Formula	Space group	Case	experiment	Theory	Volume per atom [Å³ per atom]
cubic Cl6Cs2GaTl	#225	-	-	BEEF-vdW	34
orthorhombic CaGaSi	#47	-	-	r2SCAN	21
CuAu-ordered silver indium selenide	-	-	AgInSe2 (I-42d): volume 27.00 Å³/atom (diffraction)	PET-MAD-S 1.6 (machine-learned potential)	28
hexagonal NNb2Ru	#187	-	-	MS-PBEl	13
cubic CuNiP	#216	-	-	r2SCAN	13
tetragonal In2TaTi3	#123	external pressure of 10 GPa	-	HISS+SOC	17
tetragonal rubidium lithium molybdate (RbLiMoO4)	#82	-	-	r2SCAN	18
tetragonal CdF2I2Rb2	#139	-	-	r2SCAN+D3(BJ)	28